When Ga3Co (P42/mnm) is measured, a = 6.23, c = 6.431 Å. PBE0 predicts that Ga3Co [P42/mnm] has an a-axis lattice constant of 6.184 Å and a lattice parameter c of 6.360 Å.

revPBE+D3 predicts that Na2Zn3Se4O12 [C2/c] has an a-axis lattice constant of 12.096 Å, a cell length b of 6.707 Å, a lattice parameter c of 14.760 Å and a β of 90.81 °.

Experimentally, V4O7 (P-1) has a = 5.504 Å (four-circle X-ray diffraction, on the paper's own axes). r2SCAN+D4 gives Magnéli phase V4O7 an a-axis lattice constant of 5.530 Å, a cell length b of 6.751 Å, a lattice parameter c of 6.953 Å, an angle between the b and c axes of 64.42 °, a β of 70.32 ° and a lattice angle γ of 75.20 °.

RPBE predicts that SeCl4 [C2/c] (remark: it relaxed far from the starting structure) has an a-axis lattice constant of 18.885 Å, a cell length b of 10.771 Å, a lattice parameter c of 18.013 Å and a β of 112.85 °.

When EuKPSe4 (P21/m) is measured, a = 6.847, b = 6.952, c = 9.044 Å (crystal structure refinement, on the paper's own axes). AM05 gives EuKPSe4 [P21/m] an a-axis lattice constant of 6.794 Å, a cell length b of 6.871 Å, a lattice parameter c of 9.220 Å and a β of 107.66 °.

In the lab, FeGa3 (P42/mnm) shows a = 6.267, c = 6.56 Å (tetragonal, powder XRD). r2SCAN+rVV10 gives FeGa3 [P42/mnm] an a-axis lattice constant of 6.168 Å and a lattice parameter c of 6.465 Å.

In experiments on Zr2Ba3S7 (P42/mnm), a = 7.071, c = 25.418 Å (n=2 Ruddlesden-Popper, tetragonal, single crystal, 100 K, single-crystal X-ray diffraction). r2SCAN+rVV10 gives Ruddlesden-Popper Zr2Ba3S7 [P42/mnm] an a-axis lattice constant of 7.094 Å and a lattice parameter c of 25.373 Å.

vdW-DF2 gives TaCl3 [C2/m] an a-axis lattice constant of 6.358 Å, a cell length b of 10.147 Å, a lattice parameter c of 6.519 Å and a β of 106.59 °.